Simulation summary

Crystal & Symmetry & Functional & Remark & Result & experiment \\
\hline
Ba1 O6 Pd2 Ra1 & P3m1, no. 156 & DFT-PBEsol & without LO-TO splitting & highest zone-center phonon 597 cm-1 & - \\
Bi2 Ga1 In1 & P3m1, no. 156 & mBEEF & - & density of states within about 0.2 eV of the Fermi level 0.085 states/eV per atom & - \\
Ca2 O7 Ta2 & P-1, no. 2 & DFT (r2SCAN) & - & volume 14.8 Å³/atom & Ca2 O7 Ta2 (Fd-3m): volume = 12.67 Å³/atom (diffraction) \\
Bi1 Na2 O4 Y1 & P2/m, no. 10 & DFT-PBEsol & - & volume 14.3 Å³/atom & - \\